Computed values

* Sb2Te3, sheet, -1.6% uniaxial strain along a shortest lattice vector: HSE06@PBE ionization energy 5.14 eV
* Hg2Sr (P6/mmm): DFT-r2SCAN energy of formation -0.56 eV/atom
* MoN3TaW (P3m1): PET-OMAD-S (machine-learned potential) bulk modulus 336 GPa
* titanium orthosilicate (Cmmm): DFT (LDA) hole mass (harmonic mean over directions) 1.754 m_e, shear modulus (Hill average) 154.1 GPa, Young's modulus (Hill average) 390.1 GPa, Poisson's ratio (Hill average) 0.266, longitudinal speed of sound in a polycrystal 10.56 km/s
* InGa3AlSb5 (Imm2): DFT-PBE bulk modulus 44 GPa
* Ni2Pt (I4/mmm): EAM (force field) volume 11.8 Å³/atom
* AlTiZr2 (Fm-3m): rSCAN (remark: not the ground state) density of states within about 0.2 eV of the Fermi level 0.714 states/eV per atom, mean Fermi velocity 3.137 10⁵ m/s, spin polarisation near the Fermi level -30.27 %, largest spin moment on one atom 1.513 μB
* CrO3Ru (R3c): PBEsol+U (remark: not the ground state) net moment 0.00 μB/atom
* HfSnTe4 (I-4), (001) in-plane biaxial strain of +2.4%: DFT-PBEsol (remark: doubtful: the gap is so narrow that the bands may be inverted) hole mass (harmonic mean over directions) 0.534 m_e
* RbTi2CP (P4mm): DFT-PBEsol lowest optical phonon at the zone centre (negative if imaginary) 63.80 cm⁻¹
* SrCaHf2O6 (P4/mmm), at 3 GPa: PBE0 calculated smallest direct gap 6.084 eV
* TaTe4W (P-6m2): LAK density of states within about 0.2 eV of the Fermi level 0.439 states/eV per atom
* dihafnium nitride (P42/mnm), at 16 gigapascals: DFT-r2SCAN volume 14.3 Å³/atom
* HfGeO4 (Pmn21), -0.8% biaxial strain in the (001) plane: DFT-PBEsol lattice constant a 3.803 Å, lattice constant b 6.099 Å, lattice constant c 9.128 Å, density 4.943 g/cm³, mean distance to the nearest neighbour 1.827 Å, shortest distance from Hf to its first shell of neighbours 1.913 Å
* Mg2PI (R3m): LDA (VWN) calculated band gap 0.96 eV
* NbTa (Pm-3m): WC calculated band gap 0.00 eV
* N2NbTa (P-3m1): DFT-PBE density of states within about 0.2 eV of the Fermi level 0.207 states/eV per atom
* trigonal Te (P3121), -0.5% biaxial strain in the (10-10) plane: DFT (LDA) (remark: without LO-TO splitting) top optical phonon 125 cm-1; vs experimental value: unstrained Te (P3221): highest zone-centre phonon 141 cm⁻¹ (Raman at room temperature)
* AlGaIn2O6 (P-6m2): DFT-PBE volume 11.6 Å³/atom
* Se8SnWZr2 (P3m1): GFN1-xTB (tight binding) (remark: doubtful: it relaxed to a cell whose proportions differ from the given one's by over 8%) volume 21.8 Å³/atom
* HZO (P-4m2), at 20 gigapascals: GW (G₀W₀@LDA) calculated smallest direct gap 6.266 eV
* Pd2Pt (I4/mmm), uniaxial strain ∥ [100]: +2%: EAM (force field) energy relative to the unstrained cell 3.080 meV/atom, uniaxial stress, positive in tension 3.210 GPa
* LiHS (Pmc21): DFT-PBEsol lattice constant a 6.106 Å, lattice constant b 3.863 Å, lattice constant c 7.722 Å, density 1.459 g/cm³, mean distance to the nearest neighbour 1.726 Å, shortest distance from H to its first shell of neighbours 1.358 Å; vs experimental value: a = 6.149, b = 3.938, c = 7.834 Å (diffraction, on the paper's own axes); LiHS (P42/mmc): density 1.38 g/cm³
* L12 PdCu3 (Pm-3m): DFT (LDA) (remark: doubtful) mean Fermi velocity 7.035 10⁵ m/s